When tetragonal Al₃Cu₂ in I4/mmm is calculated with HLE17, the electronic DOS in a window of about ±0.2 eV centered on the Fermi energy is 0.319 states/eV per atom. We ran LDA on orthorhombic Mo₄TaTi in Cmmm (remark: doubtful: it includes the strain energy of another functional's geometry) and found that its enthalpy of formation is -0.17 eV atom⁻¹. Experiment gives unstrained Cu4Ti3 (I4/mmm) an ordered moment of 0.17 μB (single crystal, for Ti, 5 K, single-crystal neutron diffraction). We ran PBEsol on tetragonal Cu₄Ti₃ in I4/mmm (ε_biax = +2.4% in the (001) plane, all other strains zero) and found that its electronic DOS in a window of about ±0.2 eV centered on the Fermi energy is 0.538 states/eV per atom, its spin polarisation near the Fermi level is 3.23 %, its maximum local spin moment is 0.246 μ_B and its energy relative to the unstrained structure is 13.47 meV atom⁻¹. We ran r2SCAN on rhombohedral Ga₃In₂P₄Sb in R3m ([112̄0] axis strained uniaxially by -3%) and found that its cell volume per atom is 23.7 Å3/atom.